Compound  Space group  Case  observed  Theory  Remark  Highest optical phonon frequency at Γ [1/cm]
CaPbO2  Pmma  -  -  DFT (PBEsol)  without LO-TO splitting  326
SiGe  P-3m1  -  Si0.5Ge0.5 (diamond-type random alloy, Fd-3m): highest zone-centre phonon = 490 cm⁻¹ (film, 300 K, Raman scattering)  PET-OMat-S (machine-learned potential)  without LO-TO splitting  466
rhombohedral Al4Co  R-3m  -  -  EAM (force field)  doubtful: it relaxed to a cell whose proportions differ from the given one's by over 8%; without LO-TO splitting  291
hexagonal LiNaS2  P6_3/mmc  -  -  DFT-LDA  without LO-TO splitting  403
orthorhombic GeSiO4  Cmmm  -  -  DFT (PBEsol)  without LO-TO splitting  871
B2 AlSc  -  ε_biax = -1.5% in the (001) plane  -  r2SCAN meta-GGA  doubtful: differences from other cells or methods may come from unequal k-meshes, smearings or other settings; without LO-TO splitting  303
orthorhombic GaInS2  I222  -  -  SevenNet-0 (machine-learned potential)  without LO-TO splitting  333
half-Heusler BiNiMg  -  -  -  r2SCAN meta-GGA  without LO-TO splitting  230
TiCu  P-6m2  -  -  DFT (PBE)  without LO-TO splitting  239
monoclinic Sn4Se5S3  Cm  +1.5% uniaxial deformation along [001]  -  PBE+D3(BJ)  without LO-TO splitting  296
orthorhombic Al8Ir3Ti  Cmmm  -  -  MACE-MPA-0 (machine-learned potential)  without LO-TO splitting  399
hexagonal aluminium monoxycarbide (Al2CO)  P-6m2  pressure: 6 GPa  -  r2SCAN meta-GGA  without LO-TO splitting  809
wurtzite cadmium(II) selenide  -  +1.5% uniaxial deformation along [0001]  -  optB88-vdW  without LO-TO splitting  179
rhombohedral TaLaMg2O6  R-3  -  -  MACE-MPA-0+D3(BJ) (machine-learned potential)  without LO-TO splitting  754
MoWTe4  -  atomically thin sheet, ε_biax = +2% in plane  -  DFT (PBEsol)  without LO-TO splitting  283
hexagonal lanthanum(III) chloride (LaCl3)  P6_3/m  same cell size and shape as LaBr3  -  PET-MAD-S 1.6 (machine-learned potential)  without LO-TO splitting  241